DFT results

- Ge₃Si (No. 156), -1% biaxial strain in the (0001) plane: Tersoff (force field) V/N 22 Å³ per atom
- Sc₂Pd₂PBiO₂ (No. 99): optB88-vdW (remark: doubtful: it includes the strain energy of another functional's geometry) E_form -1.8 eV atom⁻¹
- Hf₂ZrPbSe₈ (No. 156): r²SCAN+SOC (remark: doubtful: the gap is so narrow that the bands may be crossed or inverted) calculated Eg 0.1 eV
- Ba2Sr2Ti2Se5S3 (P1): WC (remark: doubtful: it includes the strain energy of another functional's geometry) E_form -1.7 eV atom⁻¹
- Mn₃Pt₂ (No. 123): r2SCAN meta-GGA (remark: not the ground state; doubtful) polycrystalline shear modulus in the Voigt-Reuss-Hill approximation 66.77 GPa, Young's modulus (Voigt–Reuss–Hill average) 173.9 GPa, elastic modulus C11 239.3 GPa, elastic modulus C12 88.94 GPa, elastic modulus C13 129.4 GPa, elastic modulus C33 160.1 GPa
- GaSi₅ (No. 187), on the lattice of GaAl5: r²SCAN+SOC DOS within ~0.2 eV of EF 0.414 states/eV per atom
- TiOsP (P-62m): HSE06 hybrid DFT DOS within ~0.2 eV of EF 0.494 states/eV per atom
- GaAl2P2As (I-4m2), +3% biaxial strain in the (001) plane: PET-OMAD-S (machine-learned potential) V/N 22 Å³ per atom
- Pb₂HgSSe₂ (No. 156), on the lattice of Cd2HgSSe2: SevenNet-0 (machine-learned potential) (remark: doubtful: a control may not isolate what it is meant to, or may not be quite as described; without LO-TO splitting) ω_max(Γ) 223 1/cm
- Nb₂TiMo (No. 35), on the lattice of Nb2WMo: DFT (PBEsol) λe-ph 1.193, mean free path of electrons at room temperature 2.154 nm; vs expt.: unstrained Nb2TiMo (alloy, Im-3m): electron–phonon coupling constant 0.55 (by McMillan's formula, McMillan formula from Tc and Debye temperature)
- LaLu₂NO₂ (No. 164): r2SCAN meta-GGA density ρ 10.32 g/cm³, average nearest-neighbor distance ⟨dNN⟩ 2.356 Å, unit-cell parameter a 3.372 Å, lattice constant c 8.738 Å, avg. NN distance at the Lu site (6 neighbors) 2.321 Å
- hcp Ca: DFT (PBEsol) (remark: doubtful) DOS within ~0.2 eV of EF 1.256 states/eV per atom
- BaGaPO (No. 156): PBEsol+D3 E_form -1.6 eV atom⁻¹
- In₂Ga₃As₄P (No. 119): r2SCAN meta-GGA V/N 24 Å³ per atom
- Mg₂Cd₃Te₅ (No. 160), -3% biaxial strain in the (10-10) plane: r2SCAN meta-GGA calculated Eg 1.6 eV; vs expt.: Cd0.6Mg0.4Te (alloy, F-43m): band gap 2.35 eV (film, 5 K)
- ZrPdIn₂ (No. 123): r2SCAN meta-GGA V/N 20 Å³ per atom